First-principles data

[PET-MAD-S 1.6 (machine-learned potential)] MoFeCa₂O₆ double perovskite, -3% biaxial strain in the (010) plane: strain energy = 19.80 meV per atom, mean in-plane stress (negative in compression) = -10.23 GPa
[DFT-r2SCAN] ScAl3O6 (Cm) (remark: doubtful): effective mass of electrons = 1.47 m0
[PBEsol0] orthorhombic ZrO₂ (Pca2₁): calculated smallest direct gap = 6.382 eV [observed: ZrO2 (monoclinic, P21/c): smallest direct gap = 5.3 eV (electron energy loss spectroscopy)]
[B3LYP+D4] trigonal ordered Cd₀.₅Zn₀.₅O (P3m1): calculated E_gap = 1.85 eV
[PET-OMat-S (machine-learned potential)] Al6N5P (Cm): formation energy = -1.14 eV per atom
[EAM (force field)] B2 W₀.₅Mo₀.₅ (Pm-3m), started as CsCl type: average volume per atom = 15.9 Å3/atom
[DFT-PBE] ilmenite-type TiCoO₃, +3% biaxial strain in the (10-10) plane, other dimensions held: net magnetization = 0.60 μB/atom
[DFT-PBE] hexagonal AlCo (P-6m2): lowest optical phonon frequency at Γ (imaginary shown as negative) = 227.1 cm⁻¹